* Cu2MgSrGe2 in P-3m1: r²SCAN position of the reflectivity dip 610 nm, R at the reflectance dip 29 %
* Sr6RhIr in Amm2: r2SCAN+rVV10 formation energy per atom -0.14 eV per atom
* C10H16Ag2I4N4 in P-1: r2SCAN+rVV10 V/N 13.2 A^3/atom; vs measured: volume = 13.15 Å³/atom (293 K, diffraction)
* α-lithium ditellurite: r2SCAN+rVV10 shifted to the HSE06 gap E_onset (direct absorption, α = 1/μm) 4.56 eV, theoretical optical absorption onset relative to Eg 0.11 eV, E_onset (direct absorption, α = 10/μm) 4.87 eV, optical absorption coefficient for vertical transitions at a wavelength of 589 nm 0.00 per μm, ideal PCE at 0.5 μm absorber thickness (direct transitions only) 0.0 %
* Mn2Te3 in P63/mcm: r²SCAN 3d-projected local density of states at the Fermi level per eV per manganese atom 0.11, 5s-projected local density of states at the Fermi level per eV per tellurium atom 0.004, 5p-projected local density of states at the Fermi level per eV per tellurium atom 0.41
* CaCu3Ga2Ru2O12 in C2/m: r²SCAN B/G ratio 2.03, P-wave velocity VP 7.49 km s⁻¹, transverse sound velocity 4.08 km s⁻¹, Debye velocity 4.55 km s⁻¹, Debye temperature TD 630 K, lower limit of lattice thermal conductivity 1.9 W/m-K
* zinc diazide (Zn(N3)2) in P2_1/c: r2SCAN+rVV10 shifted to the HSE06 gap E_onset (direct absorption, α = 1/μm) 5.29 eV, theoretical optical absorption onset relative to Eg 0.38 eV, E_onset (direct absorption, α = 10/μm) 5.31 eV, optical absorption coefficient for vertical transitions at a wavelength of 589 nm 0.00 per μm, ideal PCE at 0.5 μm absorber thickness (direct transitions only) 0.0 %
* Rh2Zr2La in I4/mmm: r²SCAN plasma energy ħω_p 3.45 eV, root-mean-square Fermi velocity 3.97 ×10⁵ m/s, ρ0λ product 17.2 ×10⁻¹⁶ Ω m², lowest free-carrier plasma energy 2.75 eV, largest principal value of ωp 3.75 eV, ρλ product along the best axis 14.9 ×10⁻¹⁶ Ω m²
* Cs2B2S7 in C2/c: r2SCAN+rVV10 distance to the convex hull 10 meV/atom, atomization energy per atom 4.05 eV per atom, crystal density 2.94 g/cm^3
* IrNaF6 in R-3: r²SCAN E_coh with spin-orbit coupling 3.70 eV per atom
* Zn5GaAl2 in Pbam: r²SCAN σ_abs/V for a small spherical nanoparticle in water at λ = 400–700 nm 5.3 μm²/μm³, σ_abs/V for a small spherical nanoparticle in water at λ = 700–1350 nm 0.59 μm²/μm³
* ZnAu5Cu2 in I4/mmm: r²SCAN ħω_p (intraband, unscreened) 7.69 eV, smallest eigenvalue of the unscreened plasma frequency tensor 7.60 eV, plasmonic quality factor −ε1/ε2 at 633 nm 2.0, total solar absorptance of an opaque surface 22 %, luminous transmittance T_lum for a 10 nm thin film 45 %, spectral width of the indefinite-permittivity range 0.00 eV
* HfLaAs2 in R-3m: r²SCAN ⟨V_Bader⟩(La) 22.2 Å³, ⟨V_Bader⟩(Hf) 15.0 Å³, ⟨V_Bader⟩(As) 29.3 Å³
* Cu3Na2RbAs2 in R-3m: r²SCAN magnitude of e²qQ/h at the Na site 2.37 MHz, highest nuclear quadrupole resonance frequency of sodium 1.19 MHz, electric field gradient (EFG) Vzz at copper nuclei -7.73 ×10²¹ V/m², EFG asymmetry parameter η at the Cu site 0.07, magnitude of e²qQ/h at the Cu site 41.1 MHz, highest nuclear quadrupole resonance frequency of copper 20.6 MHz
* Pb2K6O5 in P-1: r²SCAN r2SCAN band gap without spin-orbit coupling 2.53 eV
* AmOBr in P4/nmm: r²SCAN real part of the dielectric function at 633 nm 4.3, dielectric loss factor ε″ at 633 nm wavelength 0.16
* Cd3AsI2Br in Pm: HSE theoretical bandgap 1.86 eV
* K4Np3MoO12 in C2/m: r2SCAN+U electron occupation of the 3p subshell per potassium atom 6.0, centre of gravity of the occupied K 3p states with respect to the top of the valence band -12.76 eV, electron occupation of the 6d subshell per neptunium atom 1.6, centre of gravity of the occupied Np 6d states with respect to the top of the valence band -4.20 eV, electron occupation of the 5f subshell per neptunium atom 3.6, centre of gravity of the occupied Np 5f states with respect to the top of the valence band -2.33 eV
* Na3GaP2 in Ibam: r²SCAN ⟨V_Bader⟩(Na) 10.9 Å³, ⟨V_Bader⟩(Ga) 15.1 Å³, ⟨V_Bader⟩(P) 43.8 Å³
* TlCaZrF7 in Cmcm: r²SCAN r2SCAN band gap without spin-orbit coupling 5.93 eV
* ZnIrMgSi in P-3m1: r²SCAN worst-axis ρ0λ 541 ×10⁻¹⁶ Ω m²
* NH4ZrSnF7 in Pmna: HSE theoretical Eg^dir 5.41 eV, theoretical band gap in the presence of spin-orbit coupling 5.21 eV, theoretical lowest direct energy gap with spin–orbit effects 5.41 eV
* GaIn6Ca2 in Cmmm: r²SCAN electron occupation of the 5s subshell per indium atom 1.2, centre of gravity of the occupied In 5s states with respect to the Fermi energy -5.60 eV, electron occupation of the 5p subshell per indium atom 2.2, centre of gravity of the occupied In 5p states with respect to the Fermi energy -2.89 eV, electron occupation of the 4s subshell per gallium atom 1.6, centre of gravity of the occupied Ga 4s states with respect to the Fermi energy -4.46 eV
* La4Ca2As3N2 in I4/mmm: r2SCAN+rVV10 electric field gradient (EFG) Vzz at calcium nuclei -7.06 ×10²¹ V/m², EFG asymmetry parameter η at the Ca site 0.00, magnitude of e²qQ/h at the Ca site 6.97 MHz, highest nuclear quadrupole resonance frequency of calcium 1.49 MHz, electric field gradient (EFG) Vzz at lanthanum nuclei -25.3 ×10²¹ V/m², EFG asymmetry parameter η at the La site 0.34
* LaPtSn2 in Cmcm: r²SCAN worst-axis ρ0λ 34.3 ×10⁻¹⁶ Ω m²
* SnMn3K4Cl12 in Im-3m: r2SCAN+U+rVV10 Neel temperature 61 K, mean-field critical temperature 95 K, Curie–Weiss temperature -93 K, magnon bandwidth W 9.8 meV, fastest spin-wave speed 4.4 km s⁻¹
* LaMnCo2 in R-3m: r²SCAN electric field gradient (EFG) Vzz at lanthanum nuclei -13.7 ×10²¹ V/m², EFG asymmetry parameter η at the La site 0.00, magnitude of e²qQ/h at the La site 68.3 MHz, highest nuclear quadrupole resonance frequency of lanthanum 14.6 MHz, electric field gradient (EFG) Vzz at manganese nuclei 10.3 ×10²¹ V/m², EFG asymmetry parameter η at the Mn site 0.00
* Al5IrSc in P4/mmm: r²SCAN average Bader charge of Sc 1.34 e, average Bader charge of Ir -5.19 e, average Bader charge of Al 0.77 e
* C9H9Cl3 in P-1: r2SCAN+rVV10 minimum C–H interatomic distance 1.09 Å, shortest C–C bond length 1.39 Å, minimum C–Cl interatomic distance 1.74 Å
* Ba2CaIn3Sn4 in P-4m2: r²SCAN formation energy per atom -0.52 eV per atom
* BiTm2Tl3Se6 in C2/m: HSE (remark: 4f levels left out) theoretical bandgap 1.08 eV
* Sc3Ga4 in I4/mmm: r²SCAN average Bader charge of Sc 1.44 e, average Bader charge of Ga -1.08 e